Calculations on a neutral O-site vacancy in Mg2NiW2TeO12 (#13) (O-rich chemical potentials) with HSE yield a formation energy of 2.29 eV.
With r²SCAN, we obtain for Ca6HgSn2Te9 (#162) a net magnetic moment of 0.00 μB/atom.
With r²SCAN, we obtain for Be4ZrN4 (#87) a density of 4.28 g/cm³, a cohesive energy of 5.67 eV/atom and a states at Fermi level of 0.022 per eV per atom.
With GGA-PBEsol, we obtain for α-Fe2O3 (R-3c) (remark: the magnetic order is undecided) a largest atomic moment of 3.13 μB and a magnetisation of 0.00 T. In the lab, Fe2O3 (R-3c) shows an ordered moment of 4.9 μB (hematite, for Fe, bulk) and a saturation magnetisation of 0.00276 T (hematite, weak net moment of antiferromagnet).
Calculations on Sr7Ru12O36(O2)2 (#2) with a learned potential, on slabs that it relaxed and DFT didn't yield a mean surface energy of the equilibrium shape, from slabs that a learned potential relaxed and DFT didn't of 0.64 J/m², a share of the equilibrium shape on its main form of face, from slabs that a learned potential relaxed and DFT didn't of 42 %, a flatness of the equilibrium shape, from slabs that a learned potential relaxed and DFT didn't of 1.99, an elongation of the equilibrium shape, from slabs that a learned potential relaxed and DFT didn't of 1.04 and a sphericity of the equilibrium shape, from slabs that a learned potential relaxed and DFT didn't of 0.85.
Calculations on Ti3Cd2B4 (#164) with r²SCAN yield a shear modulus of 83 GPa and a Young's modulus of 210 GPa.
Calculations on LiGdMg2Mo6O16 (P3m1) with r2SCANh (remark: the magnetic order is undecided) yield a largest atomic moment of 6.87 μB, a magnetisation of 0.27 T and a lead of parallel spins over the best other order of 0.0 meV per magnetic atom.
With HSE, we obtain for RbK2Tl2In2I7 (R-3m) a net magnetic moment of 0.00 μB/atom.
With r²SCAN, we obtain for the (10-10) facet of BaO (#194) an ionization energy of 2.42 eV. When BaO (Fm-3m) is measured, the ionisation energy is 5 eV (photoemission threshold).
Calculations on Ba8Sr7Ca8EuMo8O48 (#1) with r²SCAN (remark: the magnetic order is undecided) yield a net magnetic moment of 0.09 μB/atom.
With r²SCAN, we obtain for Ta12InGa3SnC8 (#156) a density of 13.05 g/cm³, an energy above competing phases of 23 meV/atom, a cohesive energy of 7.40 eV/atom and a states at Fermi level of 0.15 per eV per atom.
Calculations on a neutral O-site vacancy in Mg2Mo3O8 (#186) (O-rich chemical potentials) with r²SCAN yield a formation energy of 4.71 eV.
Calculations on Cs5BiNbO3 (Cmc21) with r2SCAN+rVV10 yield a volume of 39.9 Å³/atom.
Calculations on InRe3N6 (#182) with r²SCAN yield a density of 10.63 g/cm³.
Calculations on Zr8Ni7RuSi8 (#6) with r²SCAN yield a volume of 15.0 Å³/atom.
Calculations on Zr2Nb2Mn3Fe3Si2 (#187) with r²SCAN yield a volume of 14.4 Å³/atom.
Calculations on KGe3As3 (#12) with HSE yield a calculated least direct gap of 1.49 eV.
With r²SCAN, we obtain for Li3BaCaPN4 (#4) an electronic permittivity of 4.86, a lowest optical vibration at Γ of 76 cm⁻¹ and a highest vibration at Γ, with the longitudinal shift of 926 cm⁻¹.
Calculations on V2MnSi6 (C222) with r²SCAN yield a formation energy of -0.37 eV/atom.
Calculations on BaPtTe2 (#63) with r2SCAN+rVV10 yield a bulk modulus of 32 GPa.
Calculations on Ca3WO6 (#14) with HSE yield a calculated least direct gap of 4.90 eV and a calculated band gap with spin-orbit coupling of 4.64 eV. As measured, it has a band gap of 3.6 eV (powder, diffuse reflectance).
With r²SCAN, we obtain for MgPd4 (#198) a volume of 15.2 Å³/atom.
With r²SCAN, we obtain for Hf6IrGa2 (#189) a shear modulus of 63 GPa and a Young's modulus of 163 GPa.
With r²SCAN, we obtain for Ni2Pd3Be3 (#123) a formation energy of -0.41 eV/atom.
With r²SCAN, we obtain for the (100) surface of Zr2MnGe2 (P4/mbm) a work function of 3.98 eV.
Calculations on GeO(SO4) (C2/c) with HSE yield a least vertical distance from the electrons' band to the next, near its edge, in HSE06, up to 5 eV of 2.61 eV.
Calculations on Zr4N5 (#87) with r²SCAN yield a density of 6.15 g/cm³, an energy above competing phases of 56 meV/atom, a cohesive energy of 6.98 eV/atom and a states at Fermi level of 0.19 per eV per atom.
Calculations on HgW2Se2S2 (#6) with r²SCAN yield a density of 8.62 g/cm³, an energy above competing phases of 13 meV/atom and a cohesive energy of 4.55 eV/atom.
Calculations on ZrZnGa2 (#131) with r²SCAN yield a volume of 16.5 Å³/atom.
Calculations on V3Te3I (#156) with r2SCAN+D4 yield a volume of 26.1 Å³/atom.
With r²SCAN, we obtain for Ga2Ge2O7 (#2) a formation energy of -1.91 eV/atom.
Calculations on PbZr2O6 (#7) with HSE yield a calculated least direct gap of 2.22 eV.